In the lab, NbSe3 (monoclinic, Pm) shows a density of 6.406 g/cm³. According to r2SCAN+rVV10, NbSe3 (P2_1/m) has a theoretical density of 6.41 g/cm^3, an E_hull (compound itself excluded from the hull) of 29 meV/atom, an E_coh of 4.49 eV per atom and a density of states at the Fermi energy of 0.29 per eV per atom.

At the rev-vdW-DF2 level, TlGeF3 (Cm) shows a calculated band gap of 3.17 eV.

At the the Bethe-Salpeter equation (on r2SCAN's bands) level, K3PdF5 (Pnma) shows a BSE-calculated electron–hole binding energy of the lowest-lying spin-singlet exciton of 3.944 eV, an energy spacing from the lowest singlet exciton (S_1) to the first nondark one of 2870 meV and an E(S_1) − E(T_1) of 566.6 meV.

According to r2SCAN, Zr3SiC2 (P6_3/mmc) has a 300 K resistivity of 8-nm-wide square nanowires calculated with the r²SCAN functional of 47.2 μΩ cm.

When AgBr (Fm-3m) is measured, the electron mass is 0.289 m_e (polaron mass, low temperature, cyclotron resonance) and the hole mass is 0.79 m_e (single crystal, polaron mass; one of two values from band anisotropy, cyclotron resonance). According to r2SCAN, rock-salt AgBr (Fm-3m) has a m*_DOS,e of 0.22 m0, an electron effective mass in the lightest direction of 0.22 m0, a largest principal value of the conduction-band effective mass tensor of 0.22 m0, a vertical energy gap from the conduction band edge to the next band up of 5.00 eV, a density of states effective mass of holes m_dh of 5.10 m0 and an effective hole mass m_h* along the direction of smallest mass of 0.65 m0.

According to r2SCAN+rVV10, Na3LuF6 (Pm) has a formation energy from the elements of -3.51 eV per atom.

At the r2SCAN level, CsCaTaO4 (R-3) shows a clamped-ion dielectric permittivity ε(∞) of 2.71, a frequency of the lowest-lying optic mode at the zone centre of 49 cm-1 and a highest Γ-point phonon frequency including LO–TO splitting of 857 cm-1.

According to HSE06, LiInO2 (R-3m) has a mean atomic volume of 10.9 Å³/atom.

At the HSE06 level, KCrMoS4 (Pm) shows a calculated band gap of 0.37 eV.

According to r2SCAN, MgZnO2 (I4_1/amd) (remark: or more) has a maximum eigenvalue of the hole effective-mass tensor of 50 m0.

At the a calculation of effective masses (r2SCAN on HSE06's structure, without spin-orbit coupling) level, Sr2BiTaO6 (P-1) shows an abs(E_v↑ − E_v↓) of 0.00 eV.

Measurements on CdGeAs2 (I-42d) find a band gap of 0.57 eV. According to HSE06, chalcopyrite CdGeAs2 (I-42d) has a calculated smallest valence-to-conduction band separation at the same k-point of 0.52 eV.

According to r2SCAN+rVV10, NaInO2 (R-3m) has a net spin moment of 0.00 μB/atom.

At the PBEsol with the coupling to phonons level, Rh2BH (P63/mmc) shows a γ of 8.29 mJ/(mol K²).

At the r2SCAN, of the electrons alone, at long wavelengths level, Rb2PbF6 (P6_3mc) shows a n of 1.482 and an optical birefringence of 0.018.

At the r2SCAN level, Li2SnTeO6 (Pnn2) shows a m*_DOS,e of 0.46 m0, an electron effective mass in the lightest direction of 0.40 m0, a largest principal value of the conduction-band effective mass tensor of 0.59 m0, a vertical energy gap from the conduction band edge to the next band up of 1.76 eV, a density of states effective mass of holes m_dh of 3.79 m0 and an effective hole mass m_h* along the direction of smallest mass of 1.33 m0.

When HfSe2 (P-3m1) is measured, the band gap is 1.1 eV. At the HSE06 level, 1T-HfSe2 shows a calculated band gap of 1.20 eV.

According to r2SCAN, NH4GaBr4 (Pnma) has a mean atomic volume of 22.8 Å³/atom.

According to r2SCAN, Ca3BiO (Pm-3m) has a formation energy from the elements of -1.71 eV per atom.

At the r2SCAN+U+rVV10 level, calcite-type CrBO3 shows a theoretical density of 4.27 g/cm^3 and an E_hull (compound itself excluded from the hull) of -54 meV/atom.

According to r2SCAN, wurtzite MgS has a max. k_t² of 6.9 %, a largest d_33 over all crystal orientations of 12.6 pC/N, a largest e_33 over all crystal orientations of 0.62 C/m², a highest e31,f of a substrate-clamped film of 0.56 C/m², a g_33,max of 180.0 mV m/N and a largest ratio of the squared effective piezoelectric coefficient e31,f to the absolute permittivity of 4.9 GPa.

At the DD-r2SCANH with spin-orbit coupling level, KSbTe2 (R-3m) shows a DD-r2SCANH minimum direct gap minus fundamental gap of 0.35 eV.

At the r2SCAN level, β-K2CO3 (C2/c) (remark: without LO-TO splitting) shows a highest Γ-point phonon frequency of 1422 cm-1.

At the HSE06 level, Rb2PbGeBr6 (Pc) shows a calculated band gap of 3.25 eV.